LDA predicts that the (100) SrPdSb surface (I41md) (film thickness 6.7 Å) has an electron work function of 3.74 eV.
HSE06 predicts that TaCoNiAl (F-43m) has a density of electronic states g(E) within roughly 0.4 eV on either side of the Fermi level of 0.646 states/eV per atom.
LDA gives a substitutional lead atom in hexagonal-diamond Ge (1 out of 48) (remark: doubtful: it includes the strain energy of another functional's geometry) a substitutional energy of 0.90 eV.
MS0 predicts that SrGa2Al6 (P4/mmm) has a density of electronic states g(E) within roughly 0.4 eV on either side of the Fermi level of 0.406 states/eV per atom.
HSE06 gives a neutral Ca vacancy in Ca2NbN3 (Cmc21) (36-atom cell, from the pure elements) (remark: doubtful: it includes the strain energy of another functional's geometry) an energy of formation of 7.13 eV.
r2SCAN predicts that sulfur on the tellurium site (site 3 of 4) in ordered ZnSe0.5Te0.5 (P3m1) (1 out of 12) has a lattice parameter a of 4.140 Å, a c lattice constant of 27.18 Å, an average distance from the impurity site to the 4 nearest atoms of 2.359 Å and an atomic volume change ΔΩ/Ω0 of -1.601 %.
r²SCAN+rVV10 predicts that a sheet of SnGeSe2 (P21/m) (2 layers) has an energy of cleavage of 0.49 J/m2.
SevenNet-0 (machine-learned potential) gives Sn substituting for In in Au3In3Sb (R-3) (1 in 12) a substitutional energy of 0.12 eV.
r2SCAN predicts that Mg4Zn3 (R-3) has a density of electronic states g(E) within roughly 0.4 eV on either side of the Fermi level of 0.293 states/eV per atom.
PBEsol gives a neutral phosphorus monovacancy (site 1 of 4) in InGa6P7 (Imm2) (supercell size: 28 atoms, reference: pure elements) an energy of formation of 3.33 eV.
HSE06 predicts that Re substituting for Cu in stannite Cu2CdGeSe4 (I-42m) (1 in 8) has a theoretical widest band gap in the vicinity of the Fermi level of 0.523 eV and a theoretical energy gap between occupied and unoccupied states of 0.000 eV. Experiment gives undoped Cu2CdGeSe4 (tetragonal stannite, I-42m) a band gap of 1.2 eV (single crystal, 300 K, optical absorption).
HSE06 predicts that the (10-10) D019 Ti3In surface (film thickness 15.2 Å) has an electron work function of 4.24 eV.
PBEsol gives sulfur on the chlorine site (2-fold site) in a sheet of PuCl3 (1 out of 24) a lattice parameter a of 3.836 Å, a unit-cell edge length b of 8.440 Å, an out-of-plane distance between the outermost atoms of 4.091 Å, an average distance from the impurity site to the 2 nearest atoms of 2.529 Å and an areal strain based on area per atom of -0.316 %.
r2SCAN gives the (010) TiW surface (Cmme) (film thickness 9.1 Å) an electron work function of 4.64 eV.
PET-OMat-S (machine-learned potential) gives CaPdAs2 (Cmcm) a bulk modulus B0 of 79 GPa.
r²SCAN+D4 gives the (110) surface of Rb2HgO2 (I4/mmm) (8.7 Å film) a surface formation energy of 0.24 J/m2.
LAK predicts that a neutral tin-on-calcium antisite defect (8-fold site) in Ca2SnS4 (Ama2) (supercell size: 28 atoms, reference: pure elements) (remark: doubtful: it includes the strain energy of another functional's geometry) has an energy of formation of 4.27 eV.
r2SCAN predicts that Ag9Cu (C2/m) has a theoretical Eg of 0.00 eV.
r2SCAN gives the (100) ZrTaAg surface (P4/nmm) (film thickness 5.1 Å) a nearest-neighbor distance averaged over all atoms of 2.813 Å, a film thickness (nucleus to nucleus) of 3.505 Å and a shortest interatomic distance of 2.723 Å.
PBEsol predicts that gold on the silver site (site 1 of 2) in Fr2Ag2HfSe4 (C2) (1 out of 8) has a theoretical widest band gap in the vicinity of the Fermi level of 1.498 eV and a theoretical energy gap between occupied and unoccupied states of 1.498 eV.
LDA gives a neutral magnesium-on-silver antisite defect in Mg5AgIn4 (P4/mmm) (supercell size: 40 atoms, reference: pure elements) (remark: doubtful: it includes the strain energy of another functional's geometry) an energy of formation of 0.71 eV.
TM predicts that the (100) CrRu2 surface (Pnma) (film thickness 5.1 Å) has a density of electronic states g(E) within roughly 0.2 eV on either side of the Fermi level of 1.188 states/eV per atom.
LDA predicts that hafnium on the indium site in chalcopyrite CuInTe2 (1 out of 8) (remark: doubtful: the moment doesn't fit the electron count, so bands are partly filled on this k-mesh) has a total spin magnetic moment of the cell of 0.788 Bohr magnetons and a maximum spin magnetic moment on a single atom of 0.385 Bohr magnetons.
r²SCAN+SOC gives LaY5Ta2O14 (P1) (short dopant–dopant distance) (remark: doubtful: it includes the strain energy of another functional's geometry) a pair interaction energy E_int (negative values indicate attraction) of 0.633 eV.
HSE06+D3 predicts that an atomically thin sheet of ordered Sn0.6Ge0.4S0.4Se1.6 (Cm) (2 ML) (remark: doubtful) has an E_vac − E_VBM of 6.44 eV.
PBEsol gives the (101) Ta2Ge surface (I4/mcm) (film thickness 6.0 Å) a surface formation energy of 2.40 J/m2.
HSE06 gives the (110) Fe5Pt4Pd surface (P4/mmm) (film thickness 3.8 Å) (remark: doubtful: the cells may be in different spin or electronic states, so their differences needn't come from the stated change) an electron work function of 4.86 eV.
r2SCAN predicts that molybdenum on the magnesium site in calcium titanate-type MgAl2O4 (1 out of 6) has a total spin magnetic moment of the cell of 4 Bohr magnetons and a maximum spin magnetic moment on a single atom of 2.442 Bohr magnetons.
r²SCAN+SOC predicts that a neutral titanium monovacancy in LaTiAlGe2 (I-4m2) (supercell of 25 atoms) has a density of electronic states g(E) within roughly 0.4 eV on either side of the Fermi level of 0.602 states/eV per atom.
r²SCAN+rVV10 gives tin on the antimony site (next to 1 Al and 3 In) in ordered In0.5Al0.5As0.5Sb0.5 (R3m) (1 out of 8) (remark: doubtful: the moment doesn't fit the electron count, so bands are partly filled on this k-mesh) a total spin magnetic moment of the cell of 0.555 Bohr magnetons and a maximum spin magnetic moment on a single atom of 0.088 Bohr magnetons.
HSE06 gives tantalum on the titanium site (site 1 of 3) in Ti5Ge (C2/m) (1 out of 30) a substitutional energy of 0.42 eV.
r2SCAN predicts that a neutral Mg-on-Pt antisite in MgPtTe (F-43m) (24-atom cell) has a density of electronic states g(E) within roughly 0.4 eV on either side of the Fermi level of 0.262 states/eV per atom.